First-principles data

| formula | space group | case | functional | remark | formation energy from the elements [eV/atom] | expt. |
|---|---|---|---|---|---|---|
| Nb2Ti3C2N3 | R3m, rhombohedral | - | MACE-MPA-0 (machine-learned potential) | - | -1.17 | - |
| tetragonal tungsten trioxide | P4/nmm, tetragonal | - | r²SCAN | - | -2.30 | WO3 (P21/c): formation enthalpy = -195.7 kcal/mol, or -2.122 eV/atom (298 K) |
| TiNb2HfO8 | Cmm2, orthorhombic | - | LAK | doubtful: it includes the strain energy of another functional's geometry | -3.13 | - |
| NbTiSr2O6 | P4/mmm, tetragonal | - | r2SCAN+rVV10 | doubtful: it includes the strain energy of another functional's geometry | -3.40 | - |
| HfNiSi2 | P4/mmm | - | GGA-PBEsol | - | -0.52 | - |
| TaWSi4 | Cmmm | - | RPBE | doubtful: it includes the strain energy of another functional's geometry | -0.33 | - |
| TiAl5 | C2/m | - | MACE-MPA-0 (machine-learned potential) | - | -0.18 | - |
| Pd4GeSi | Pmmn, orthorhombic | - | GGA-PBE | - | -0.44 | - |
| ReMoS2Te2 | P3m1 | - | LAK | doubtful: it includes the strain energy of another functional's geometry | -0.26 | - |
| MgSn3Zn2O6 | P3m1 | - | GGA-PBEsol | doubtful: it includes the strain energy of another functional's geometry | -1.35 | - |
| Hf3Zr2N5 | C2/m | - | SevenNet-0 (machine-learned potential) | - | -1.76 | - |
| Ge2SiC | Cm, monoclinic | - | WC | doubtful: it includes the strain energy of another functional's geometry | 0.45 | - |
| BiRu2AlO6 | R3 | - | GGA-PBE | - | -1.24 | - |
| fluorite-type silica | Fm-3m, cubic | - | SevenNet-0 (machine-learned potential) | - | -1.62 | SiO2 (alpha quartz, P3121): formation enthalpy = -910.7 kJ/mol (single crystal, 298.15 K) |
| TiHfSi2 | Cmmm, orthorhombic | - | GGA-PBEsol | doubtful: it includes the strain energy of another functional's geometry | -0.54 | - |
| HfZr2CrN4 | P4mm | - | MACE-MPA-0 (machine-learned potential) | not the ground state | -1.42 | - |
| SnHfO4 | P4/mmm, tetragonal | - | MACE-MPA-0 (machine-learned potential) | - | -2.61 | - |
| AlIn5P6 | P3m1, trigonal | - | PBE+D3(BJ) | doubtful: it includes the strain energy of another functional's geometry | -0.25 | - |
| HfSi5N8 | Pm | - | AM05 | doubtful: it includes the strain energy of another functional's geometry | -1.22 | - |
| AlTa6SiC4 | P-6m2, hexagonal | - | DFT-LDA | doubtful: it includes the strain energy of another functional's geometry | -0.63 | - |
| cesium lead iodide | Pm-3m, cubic | - | DFT-LDA | - | -1.29 | CsPbI3 (Pnma): formation enthalpy = -538.9 kJ/mol (solution calorimetry in DMSO) |
| Zn2SeTe | P3m1, trigonal | - | LAK | - | -0.72 | - |
| MnPdNaF6 | P4_2nm, tetragonal | - | PBE+U | - | -2.39 | - |
| Ga4Te3Se | P3m1, trigonal | - | PBE+D3(BJ) | - | -0.36 | - |
| Pb2AsNbO6 | Pmm2, orthorhombic | - | GGA-PBEsol | - | -1.71 | - |
| Ni3CoGe2Si2 | Pm, monoclinic | - | GGA-PBEsol | - | -0.48 | - |
| Ge5SnN8 | Pm | - | PET-MAD-S 1.6 (machine-learned potential) | - | -0.08 | - |
| SnSi3O8 | Immm, orthorhombic | - | r2SCAN+D3(BJ) | - | -2.56 | - |
| PtZrSe2Te2 | - | two-dimensional structure | GGA-PBE | - | -0.65 | - |
| AgIn | Pm-3m | - | SCAN | - | 0.06 | - |
| CsCl-type NiMn | - | - | PET-OMat-S (machine-learned potential) | not the ground state | -0.07 | - |
| MgZnO2 | P3m1 | - | r2SCAN+D4 | - | -2.34 | - |